DFT results

According to PBEsol, Hg₅BiTe₆ (P1) (large pair separation) has a calculated gap between filled and empty levels of 0.000 eV.
At the r²SCAN level, manganese (Mn) (P6₃/mmc) shows a volume of 10.4 Å³ per atom. Measurements on Mn (I-43m) find a volume of 12.20 Å³/atom (diffraction).
At the HSE06 level, SrAuP(100) surface (Immm) (4.3 Å slab) shows an ionization potential of 3.85 eV.
According to r²SCAN+rVV10, Nb on the Sb site in Sb₂Se₂Te (R3̄m) (sublattice concentration 1/14) has a lattice constant a of 4.110 Å, a lattice constant c of 29.49 Å, a mean distance from the doped site to its 6 nearest neighbours of 2.782 Å and a change in volume per atom of -1.229 %.
According to PET-OMat-S (machine-learned potential), Se on the P site in wurtzite-derived Zn₂PN₃ (sublattice concentration 1/6) has a substitution energy of 5.68 eV.
At the PBEsol level, VWCr₂(110) surface (Fm3̄m) (4.2 Å slab) shows a work function of 4.72 eV.
At the AM05 level, BaMg₂Bi₂ (I4/mmm) (remark: doubtful: the gap is so narrow that the bands may be inverted) shows a hole mass (harmonic mean over directions) of 0.071 m_e.
At the r²SCAN+rVV10 level, a neutral Cu-on-Fe antisite in AgCuFe₂O₄ (P6̄m2) (32-atom simulation cell) (remark: doubtful) shows a net spin moment of the cell of 33 μB and a largest spin moment on one atom of 4.050 μB.
According to PBEsol, a (100) film of YFe4Ge2 (about 7 Å thick) has a lattice constant a of 3.741 Å, a lattice constant b of 7.130 Å, a mean distance to the nearest neighbour of 2.365 Å and a height between the outermost atoms of 6.873 Å.
At the r²SCAN level, a Zn substitutional in gray tin (tin) (sublattice concentration 1/32) (remark: doubtful) shows a density of states within about 0.4 eV of the Fermi level of 0.254 states/eV per atom.
According to HSE06, AgZn₂AlSe₄(100) surface (I4̄2m) (5.8 Å slab) has a mean distance to the nearest neighbour of 2.360 Å, a distance between the film's outermost nuclei of 5.904 Å and a shortest distance between two atoms of 2.301 Å.
At the r²SCAN level, Sc on the Ta site in TaW (P4/nmm) (sublattice concentration 1/16) shows a substitution energy of 1.29 eV.
According to PBEsol, BaTeSe₂(001) surface (C2/c) (3.6 Å slab) has an ionization potential of 4.56 eV.
At the r²SCAN level, SbP₅ (P2₁/m) shows a lattice constant a of 4.849 Å, a lattice constant b of 9.522 Å, a lattice constant c of 5.755 Å, a density of 3.557 g/cm³, a mean distance to the nearest neighbour of 2.267 Å and a β of the conventional cell of 103.6 °.
At the AM05 level, Ba₆Mg₅Ag(010) surface (Cmmm) (9.0 Å slab) (remark: doubtful) shows a density of states within about 0.2 eV of the Fermi level of 0.934 states/eV per atom.
According to AM05, Ba on the Ta site in θ-tantalum nitride (sublattice concentration 1/18) has a density of states within about 0.4 eV of the Fermi level of 0.199 states/eV per atom.